Calculated properties

ZnTe in F-43m, at 2 GPa; PET-OMAD-S (machine-learned potential); Voigt–Reuss–Hill shear modulus: 23.26 GPa; Young's modulus (Voigt–Reuss–Hill average): 61.52 GPa; C11: 76.71 GPa; C12: 48.13 GPa; C44: 32.26 GPa; νH: 0.322; vs experiment: ZnTe (F-43m) at ambient pressure: shear modulus 23.4 GPa, Young's modulus 60 GPa (polycrystal, 298 K), Poisson's ratio 0.31; ZnTe (cubic, F-43m) at ambient pressure: C11 71.34 GPa (single crystal, 298 K), C12 40.9 GPa, C44 31.1 GPa (single crystal, 298 K)
half-Heusler PtScSb; PET-OMAD-S (machine-learned potential); Voigt–Reuss–Hill shear modulus: 53.20 GPa; Young's modulus (Voigt–Reuss–Hill average): 137.5 GPa; C11: 166.3 GPa; C12: 82.16 GPa; C44: 62.27 GPa; νH: 0.292
tetragonal Al2HgSe4 in No. 82, cell parameters taken from HgAl2S4; PET-MAD-S 1.6 (machine-learned potential); Voigt–Reuss–Hill shear modulus: 23.71 GPa; Young's modulus (Voigt–Reuss–Hill average): 64.06 GPa; C11: 94.68 GPa; C12: 52.14 GPa; C13: 65.54 GPa; C33: 88.29 GPa
Heusler InCu2Sc in No. 225; PET-OMAD-S (machine-learned potential); Voigt–Reuss–Hill shear modulus: 46.33 GPa; Young's modulus (Voigt–Reuss–Hill average): 120.6 GPa; C11: 132.5 GPa; C12: 85.58 GPa; C44: 72.89 GPa; νH: 0.301